Simulation summary

crystal  symmetry  system  functional  remark  result  experiment
Al<sub>4</sub>P<sub>3</sub>As  No. 115  -  r²SCAN  without LO-TO splitting  highest Γ-point phonon frequency 470 cm⁻¹  -
t-hafnium dioxide  -  -0.5% axial strain in the [001] direction  GGA-PBE  without LO-TO splitting  highest Γ-point phonon frequency 658 cm⁻¹  unstrained HfO2 (P21/c): highest zone-centre phonon 773 cm⁻¹ (Raman scattering)
Ti<sub>3</sub>ZrO<sub>8</sub>  No. 6  -  HSE  -  calculated minimum direct band gap 4.767 eV  -
fluorite HfH2  Fm-3m  -  GGA-PBE  -  Fermi-surface average of v<sub>F</sub> 2.795 10⁵ m/s  -